Calculated properties

compound; space group; case; functional; remark; result; observed
BaZnOTe; No. 186; -; r²SCAN+rVV10; -; "density 5.65 g/cm³; energy above competing phases 34 meV/atom; cohesive energy 4.17 eV/atom"; -
Y3TaN4; Cmmm; -; DFT-r2SCAN; -; energy of formation -1.74 eV per atom; -
Pb4TiO10; No. 2; -; DFT-r2SCAN; -; "shear modulus 64 GPa; Young's modulus 168 GPa"; -
monoclinic strontium monoaluminate; -; -; DFT-HSE06; -; energy of formation -3.17 eV per atom; formation enthalpy -554.98 kcal/mol (298 K)
In2Al4O9; No. 165; Mg_i; DFT-r2SCAN; with one Al atom pushed out of its site; "voltage for one added Mg atom -1.28 V; volume that one added Mg atom takes up 21.3 Å³"; -
Heusler Co2FeGe; -; (110) facet; BEEF-vdW, on RPBE's structures; -; "adsorption energy of H by BEEF-vdW -0.50 eV; adsorption energy of CH3 by BEEF-vdW 0.54 eV; adsorption energy of H less that of CH3 by BEEF-vdW -1.04 eV"; -
Y2CuTe; Cmcm; -; DFT-r2SCAN; -; volume 25.6 Å³ per atom; -
Zn16Si16Sb31As; No. 5; (111) facet; DFT-r2SCAN; may be polar; surface energy 0.70 J/m²; -
Ba2Lu2O5; No. 46; -; DFT-r2SCAN; -; "shear modulus 47 GPa; Young's modulus 122 GPa"; -
BaGeO3; P21/c; -; DD-r²SCANH with spin-orbit coupling; -; excess of the least direct gap over the band gap by DD-r2SCANH 0.01 eV; -
PdAg2Se; Cmcm; -; DFT-r2SCAN; -; net moment 0.00 μB per atom; -
LaO(O2); No. 63; -; DFT-r2SCAN; -; bulk modulus 98 GPa; -
NaCu6In6; No. 71; -; DFT-r2SCAN; -; "shear modulus 33 GPa; Young's modulus 87 GPa"; -
KSnAs; No. 186; -; DFT-r2SCAN; -; calculated band gap 0.69 eV; band gap 0.65 eV (powder, diffuse reflectance)
rock-salt hafnium(III) nitride; -; compare: structure; LDA against the same structure relaxed again; -; energy in LDA above the lower structure in its try's report 16 meV per atom; -
HfSeI; No. 131; -; DFT-r2SCAN; -; "density 7.63 g/cm³; energy above competing phases 28 meV/atom; cohesive energy 4.62 eV/atom; states at Fermi level 0.41 per eV per atom"; -